NbSn2S5Se (space group P3m1, trigonal) by optB88-vdW => theoretical band gap 0.00 eV
Ge2Sb2SeTe4 (space group Cm, monoclinic) by HSE06 hybrid DFT => theoretical band gap 0.15 eV; vs experimental value: Ge2Sb2SeTe4 (alloy, R-3m): band gap = 0.59 eV (film, FTIR reflectance and ellipsometry)